Simulation summary

Within r2SCAN+D4, anorpiment (As2S3) (space group P-1) (remark: without LO-TO splitting) is found to have a highest-frequency Γ mode without LO–TO splitting of 391 cm-1.
Within r²SCAN, Ba2Zr7O16 (space group R-3) (remark: without LO-TO splitting) is found to have a highest-frequency Γ mode without LO–TO splitting of 758 cm-1.
Within r2SCAN+U, CaFeF5 (space group C2/c) (remark: without LO-TO splitting) is found to have a highest-frequency Γ mode without LO–TO splitting of 600 cm-1.
HfTi3O8 (space group P2) was studied in HSE06 (remark: without LO-TO splitting), where its highest-frequency Γ mode without LO–TO splitting equals 829 cm-1.
Within HSEsol, Ag2SiTe2Se (space group Cmc21) (remark: without LO-TO splitting) is found to have a highest-frequency Γ mode without LO–TO splitting of 397 cm-1.
Al11O15N (space group P1) was studied in r2SCANh (remark: without LO-TO splitting), where its highest-frequency Γ mode without LO–TO splitting equals 946 cm-1.
LiBiS2 (space group Fd-3m) was studied in r²SCAN (remark: without LO-TO splitting), where its highest-frequency Γ mode without LO–TO splitting equals 261 cm-1.
Sr8Be2GeSi5O16(BO3)4 (space group P2) was studied in r²SCAN (remark: without LO-TO splitting), where its highest-frequency Γ mode without LO–TO splitting equals 1374 cm-1.
Within r2SCAN+U, Gd2CuTiO6 (space group P21/c) (remark: without LO-TO splitting) is found to have a highest-frequency Γ mode without LO–TO splitting of 727 cm-1.
Within r2SCAN+U, CoSnTa2O8 (space group P-421m) (remark: without LO-TO splitting) is found to have a highest-frequency Γ mode without LO–TO splitting of 888 cm-1.
Ra3SiO (space group Pnma) was studied in r²SCAN (remark: without LO-TO splitting), where its highest-frequency Γ mode without LO–TO splitting equals 275 cm-1.
Within HSEsol, In2AlAsP3H3 (space group Cmc21) (remark: without LO-TO splitting) is found to have a highest-frequency Γ mode without LO–TO splitting of 2396 cm-1.
Within r²SCAN, BaLaScZrO6 (space group Pc) (remark: without LO-TO splitting) is found to have a highest-frequency Γ mode without LO–TO splitting of 727 cm-1.
GaVO4 (space group P-1) was studied in r2SCAN+U (remark: without LO-TO splitting), where its highest-frequency Γ mode without LO–TO splitting equals 1036 cm-1.
Within HSE06, anatase TiO2 (space group I41/amd) (remark: without LO-TO splitting) is found to have a highest-frequency Γ mode without LO–TO splitting of 639 cm-1. Experimentally, it has a highest zone-centre phonon of 639 cm⁻¹ (anatase, powder, Raman).
Sr4Be2GeSi3O14 (space group Cm) was studied in r²SCAN (remark: without LO-TO splitting), where its highest-frequency Γ mode without LO–TO splitting equals 989 cm-1.
Within r2SCAN+U, FeAl2O4 (space group I41/amd) (remark: without LO-TO splitting) is found to have a highest-frequency Γ mode without LO–TO splitting of 784 cm-1.
Within r2SCAN+U, TiV2O6 (space group Amm2) (remark: without LO-TO splitting) is found to have a highest-frequency Γ mode without LO–TO splitting of 822 cm-1.
SrC2N4H2 (space group C2/c) was studied in r2SCANh (remark: without LO-TO splitting), where its highest-frequency Γ mode without LO–TO splitting equals 3469 cm-1.
Within r²SCAN, HfGeC6 (space group P63mc) (remark: without LO-TO splitting) is found to have a highest-frequency Γ mode without LO–TO splitting of 1986 cm-1.
Within r²SCAN, Rb3K3BaHfNb6O21 (space group P1) (remark: without LO-TO splitting) is found to have a highest-frequency Γ mode without LO–TO splitting of 853 cm-1.
Within r2SCAN+U, WO3 (space group I-42d) (remark: without LO-TO splitting) is found to have a highest-frequency Γ mode without LO–TO splitting of 1006 cm-1.
Within PBEsol, Na3LiBe2F8 (space group C2/c) (remark: without LO-TO splitting) is found to have a highest-frequency Γ mode without LO–TO splitting of 906 cm-1.
Pb2BiIn3S8 (space group C2/m) was studied in r²SCAN (remark: without LO-TO splitting), where its highest-frequency Γ mode without LO–TO splitting equals 286 cm-1.